YbPt2B (P6222): calculated and measured properties

### Lattice constant a
| source | value | notes |
|---|---|---|
| r2SCAN | 5.389 Å | calculated |
| measured | 5.249 Å | hexagonal CePt2B-type, powder X-ray diffraction |

### Lattice constant c
| source | value | notes |
|---|---|---|
| r2SCAN | 7.664 Å | calculated |
| measured | 7.874 Å | hexagonal CePt2B-type, powder X-ray diffraction |